Simulation summary

DFT (PBE) gives Li₄RuIrO₆ (No. 5) a largest single-site spin moment (m_max) of 1.291 μ_B. DFT (r2SCAN) gives K2V3O8 (P4bm) a largest single-site spin moment (m_max) of 0.950 μ_B. Measurements on it find an ordered moment of 0.72 μB (single crystal, for V, 1.6 K, single-crystal neutron diffraction). DFT (r2SCAN) predicts that Co₂HfO₄ (No. 76) has a largest single-site spin moment (m_max) of 2.650 μ_B. DFT (r2SCAN) gives Rb₃FeCo₂F₉ (No. 194) a largest single-site spin moment (m_max) of 3.770 μ_B. DFT (PBEsol) gives Li₂Cr₃TeO₈ (No. 166) (ε_biax = +1.5% in the (101̄0) plane) a largest single-site spin moment (m_max) of 2.674 μ_B, an E_strained − E_unstrained of 3.404 meV atom⁻¹ and a mean biaxial stress (tension positive) of 3.614 GPa. hybrid DFT (HSE06) gives a two-dimensional crystal of CdMnCl₄ a largest single-site spin moment (m_max) of 4.557 μ_B. PW91+U predicts that Ag₂CoSnO₄ (No. 12) (antiferromagnetic order between adjacent (001) planes) has a largest single-site spin moment (m_max) of 2.723 μ_B. DFT (PBE) predicts that Hf₂Ti₂Mn₅Ni₃ (No. 194) has a largest single-site spin moment (m_max) of 1.470 μ_B. rev-vdW-DF2 gives MnNiP2S6 (C2) (-1.2% biaxial strain in the (001) plane) a largest single-site spin moment (m_max) of 4.034 μ_B, an E_strained − E_unstrained of 2.873 meV atom⁻¹ and a mean biaxial stress (tension positive) of -1.934 GPa. hybrid DFT (HSE06) predicts that CuFeHf₂O₆ (No. 146) has a largest single-site spin moment (m_max) of 4.082 μ_B. DFT (r2SCAN) predicts that Ba₃NiSi₂O₈ (No. 15) has a largest single-site spin moment (m_max) of 1.740 μ_B. PBE+U predicts that Rb₃V₂O₂F₇ (No. 15) has a largest single-site spin moment (m_max) of 1.060 μ_B. PBE+U gives Re₂MnO₆ (No. 136) a largest single-site spin moment (m_max) of 4.560 μ_B. hybrid DFT (HSE06) predicts that a sheet of MnFeP2Se6 has a largest single-site spin moment (m_max) of 4.390 μ_B. DFT (PBE) gives Mn₂SSe (No. 21) (sheared by +1.12% between the [001] and [100] axes) (remark: doubtful: differences from other cells or methods may come from unequal k-meshes, smearings or other settings) a largest single-site spin moment (m_max) of 3.896 μ_B. DFT (r2SCAN) predicts that TaMn₃B₄O₁₂ (No. 155) has a largest single-site spin moment (m_max) of 4.300 μ_B. revTPSS gives Cu2CoAl (P3m1) (on the lattice of Ir2CoAl) (remark: doubtful) a largest single-site spin moment (m_max) of 1.344 μ_B. DFT (PBEsol) gives Cs2AgTiF6 (Fm-3m) (at 3 GPa) a largest single-site spin moment (m_max) of 0.884 μ_B. LAK predicts that Ca₂HfRuO₆ (No. 12) has a largest single-site spin moment (m_max) of 1.510 μ_B. DFT (r2SCAN) predicts that NiTlOF3 (P21) has a largest single-site spin moment (m_max) of 1.700 μ_B. revTPSS predicts that trirutile cobalt(II) tantalate (in the ferromagnetic phase) has a largest single-site spin moment (m_max) of 2.603 μ_B. PBE+U predicts that Cs₂RbMn₃F₉ (No. 194) has a largest single-site spin moment (m_max) of 4.660 μ_B. DFT (r2SCAN) gives InMnNb₂O₈ (No. 15) a largest single-site spin moment (m_max) of 3.730 μ_B. DFT (PBEsol) predicts that SrCeAlO₄ (No. 107) has a largest single-site spin moment (m_max) of 0.836 μ_B.